TaSnSe2 (P63/mmc): theory against experiment

Lattice constant a
- experiment: 3.42 Å (powder X-ray diffraction)
- calculated, DFT (r2SCAN): 3.435 Å

Lattice constant c
- experiment: 18.38 Å (powder X-ray diffraction)
- calculated, DFT (r2SCAN): 18.47 Å